Computed values

(10-10)-oriented MnIr3Al2 surface in P-3m1, 7.3-Å-thick slab | optB88-vdW | magnetic moment 0.58 μB per atom
Fe3Ni3Pd2 in Cmmm | PBEsol | Fe3Pd5–Fe3Ni5 mixing energy (Cmmm endmembers as reference) 29.45 meV/atom
AlSb in Cm, (010) surface, 6.4 Å film | PBEsol (remark: doubtful) | near-Fermi-level density of states (DOS, window half-width ≈ 0.2 eV) 0.262 states/eV per atom
In4Bi3SbS8 in R-3m | r²SCAN | cell volume per atom 25.6 Å^3/atom
(110)-oriented CrB-type YGe surface, 15.8-Å-thick slab | PBEsol | near-Fermi-level density of states (DOS, window half-width ≈ 0.2 eV) 0.633 states/eV per atom
(11-20)-oriented LaPt2PdSi2 surface in P-3m1, 10.5-Å-thick slab | SG4 (remark: doubtful: it includes the strain energy of another functional's geometry) | surface energy γ 1.65 J/m2
Ca2NiN2 in I4/mmm, substitutional In on the Ni site (InNi), 1 in every 6 substituted | PBEsol+SOC (remark: doubtful) | total magnetic moment per cell 1.059 Bohr magnetons
RbFe2Te3 in C2221, substitutional Mn on the Fe site (MnFe), 1 in every 8 substituted | PBEsol | near-Fermi-level density of states (DOS, window half-width ≈ 0.4 eV) 0.666 states/eV per atom | DOS spin polarization near E_F 6.58 % | total magnetic moment per cell 0.186 Bohr magnetons | maximum atom-resolved spin moment 3.088 Bohr magnetons
(110)-oriented cubic double perovskite Cs2KInCl6 surface, 11.5-Å-thick slab | HSE06 | surface energy γ 0.17 J/m2
Pd3In in Pm-3m, Cu substituting for In, 25% Cu | PBEsol+DMFT | largest persistent d-electron local moment in the paramagnet 0.041 Bohr magnetons | maximum equal-time d-shell moment 0.660 Bohr magnetons
ordered Ba0.5Sr0.25Ca0.25Te in P2/m, substitutional As on the Te site (AsTe) (next to 3 Ba, 2 Ca and 1 Sr), 4.17% As-doped | optPBE-vdW | total magnetic moment per cell 1.003 Bohr magnetons | maximum atom-resolved spin moment 0.284 Bohr magnetons
(110)-oriented TiPdZn2 surface in F-43m, 4.3-Å-thick slab | PBEsol | surface energy γ 1.64 J/m2
(010)-oriented Fe4Pd3Ni surface in C2/m, 5.4-Å-thick slab | PBEsol | calculated band gap 0.00 eV
ordered Cd0.8Hg0.2Te in Cm, neutral H at an interstitial site (H(i)), supercell size: 30 atoms, reference: pure elements | r²SCAN+D3(BJ) (remark: doubtful) | E_f 1.59 eV
Y2Ga2Se in R-3m | r²SCAN-L (remark: doubtful: it includes the strain energy of another functional's geometry) | E_form -1.26 eV per atom
(10-10)-oriented Ti6Ga2As surface in P-62m, 6.0-Å-thick slab | PBEsol+DMFT | calculated band gap 0.00 eV
ZrO2, (001) surface slab, about 8 Å thick, with selenium in place of the outermost oxygen | PBEsol | VBM depth below vacuum 5.86 eV
PdPb2 in I4/mcm | PBEsol | cell volume per atom 22.9 Å^3/atom [experiment: volume = 22.95 Å³/atom (diffraction)]
Pt5Pd in P4/mmm, (110) surface, 7.8 Å film | r²SCAN | mean distance to the closest neighbouring atom 2.722 Å | z_max − z_min of the slab's atomic positions 6.016 Å | shortest interatomic distance 2.689 Å
ordered Cd0.25Zn0.75O in P21, neutral Cd vacancy (VCd), simulation box of 32 atoms | DSH (remark: doubtful) | calculated largest gap near E_F 1.714 eV [experiment: Cd0.25Zn0.75O (alloy, P63mc): band gap = 2.46 eV (film, near-band-edge luminescence)]
ZrTaC2 in Pmmn, (010) surface, 4.6 Å film | r²SCAN | near-Fermi-level density of states (DOS, window half-width ≈ 0.2 eV) 0.380 states/eV per atom
(100)-oriented FeSb2O6 surface in P42/mnm, 4.7-Å-thick slab | LDA | magnetic moment 0.47 μB per atom
(11-20)-oriented SrSn2Te3 surface in P-3m1, 9.0-Å-thick slab | r²SCAN | conduction band minimum below the vacuum level 3.01 eV
KMnCl3 in P21/m | PBEsol+DMFT (remark: not the ground state) | largest persistent d-electron local moment in the paramagnet 4.863 Bohr magnetons | maximum equal-time d-shell moment 4.876 Bohr magnetons